DFT results

| formula | space group | case | method | remark | result | experiment |
|---|---|---|---|---|---|---|
| ordered Cd$_{0.5}$Zn$_{0.5}$MnTe$_2$ | R3m | - | GGA-PBE | - | volume 32.5 Å³/atom | - |
| ordered BiTe$_{0.5}$Se$_{0.5}$ | P3m1 | - | r2SCAN+D4 | doubtful: it includes the strain energy of another functional's geometry | formation energy -0.29 eV/atom | - |
| GaSbO$_4$ | P3$_1$21 | - | GGA-PBE | doubtful | hole mass (harmonic mean over directions) 6.295 m_e | - |
| Li$_2$SrMgP$_2$O$_8$ | P$\bar{3}$ | - | revPBE+D3(BJ) | - | electron effective mass 0.49 m_e | - |
| GaB2AsSb2 | Imm2 | - | GGA-PBE | doubtful: it includes the strain energy of another functional's geometry | formation energy 0.18 eV/atom | - |
| Co$_2$PdNiGe$_4$ | Pm | - | GGA-PBEsol | - | lattice constant a 5.398 Å; lattice constant b 3.359 Å; lattice constant c 5.988 Å; density 8.771 g/cm³; mean distance to the nearest neighbour 2.342 Å; β of the conventional cell 90.50 ° | - |
| CoNi$_6$Cu | P4/mmm | +1.6% uniaxial strain along [001] | optB88-vdW | - | magnetic moment 0.62 μB/atom | - |
| CsVF$_5$ | Pmc2$_1$ | - | PBE+U | - | formation energy -3.18 eV/atom | - |
| chalcopyrite AgInSe$_2$ | - | +2% biaxial strain in the (001) plane | r²SCAN | without LO-TO splitting | highest zone-center phonon 207 cm-1 | unstrained AgInSe2 (I-42d): highest zone-centre phonon 219 cm⁻¹ (single crystal, polarised far-infrared reflectivity at room temperature) |
| VMoN$_2$ | R$\bar{3}$m | on the lattice of ZrMoN2 | GGA-PBE | - | magnetic moment 0.36 μB/atom | - |
| La4PO4Cl | C2/m | - | SevenNet-0 (machine-learned potential) | - | lowest optical phonon at the zone centre (negative if imaginary) 39.05 cm⁻¹ | - |
| Hf$_3$Nb$_2$Cr$_3$N$_8$ | Pm | - | GGA-PBEsol | - | density of states within about 0.4 eV of the Fermi level 0.323 states/eV per atom; spin polarisation near the Fermi level -9.87 %; largest spin moment on one atom 1.997 μB | - |
| ordered Ge$_{0.5}$Si$_{0.5}$O$_2$ | Cmmm | +1% biaxial strain in the (100) plane | PET-OMAD-S (machine-learned potential) | - | volume 8.8 Å³/atom | - |
| ordered GaTe$_{0.5}$S$_{0.5}$ | R$\bar{3}$m | - | SCAN | doubtful: it includes the strain energy of another functional's geometry | formation energy -0.25 eV/atom | - |
| AgCrS2 | R3m | +1% uniaxial strain along [0001] | r²SCAN | - | theoretical band gap 1.10 eV | - |
| TaVF | Cm | +3% biaxial strain in the (001) plane | GGA-PBEsol | - | density of states within about 0.2 eV of the Fermi level 0.648 states/eV per atom; mean Fermi velocity 3.293 10⁵ m/s; energy relative to the unstrained cell 17.74 meV/atom; mean in-plane stress, positive in tension 6.688 GPa | - |
| orthorhombic MgSiN$_2$ | Pna2$_1$ | - | PET-OMAD-S (machine-learned potential) | - | formation energy -1.31 eV/atom | - |
| AuAg$_9$In$_2$ | Cmmm | at 3 GPa | r²SCAN | - | volume 17.6 Å³/atom | - |
| TiCr$_2$NbO$_8$ | Cmmm | - | PET-OMat-S (machine-learned potential) | - | bulk modulus 201 GPa | - |
| AsSb$_3$STe$_5$ | R3m | - | MACE-MPA-0+D3(BJ) (machine-learned potential) | - | formation energy -0.13 eV/atom | - |
| FeCrO$_4$ | - | two-dimensional structure, +1.5% uniaxial strain in its plane, at right angles to a shortest lattice vector | GGA-PBEsol | - | theoretical band gap 0.00 eV | - |
| CsAu | Pm$\bar{3}$m | - | HSE06@PBE | - | theoretical smallest direct gap 1.569 eV | - |
| NiZnGa4 | C2/m | -0.75% biaxial strain in the (001) plane | GGA-PBE | - | density of states within about 0.2 eV of the Fermi level 0.317 states/eV per atom | - |
| ordered TaAs$_{0.5}$P$_{0.5}$ | Imm2 | +1.5% shear strain between [010] and [100] | PET-OMat-S (machine-learned potential) | - | energy relative to the unstrained cell 2.204 meV/atom; shear stress 2.749 GPa | - |
| YInGa$_2$O$_6$ | P$\bar{3}$m1 | -3% biaxial strain in the (0001) plane | LAK | - | hole mass (harmonic mean over directions) 2.071 m_e | - |
| perovskite KZnF$_3$ | Pm$\bar{3}$m | - | GGA-PBE | - | volume 13.9 Å³/atom | volume 13.29 Å³/atom (diffraction) |
| W2S3Se | Cm | at 1 GPa | PBE+D3(BJ) | doubtful | electron effective mass 0.49 m_e | - |
| hexagonal Co$_2$Ge | - | - | r²SCAN | - | volume 11.2 Å³/atom | - |
| PbGeNAs | P3m1 | - | r²SCAN | doubtful | mean Fermi velocity 10.40 10⁵ m/s | - |
| ordered Ta$_{0.5}$Nb$_{1.5}$CN | R$\bar{3}$m | - | GGA-PBE | - | formation energy -0.82 eV/atom | - |
| PbI2 | - | sheet | GGA-PBEsol | - | ionization potential 6.30 eV | - |
| PbSn3O8 | Cmmm | - | LDA | doubtful: it includes the strain energy of another functional's geometry | formation energy -1.73 eV/atom | - |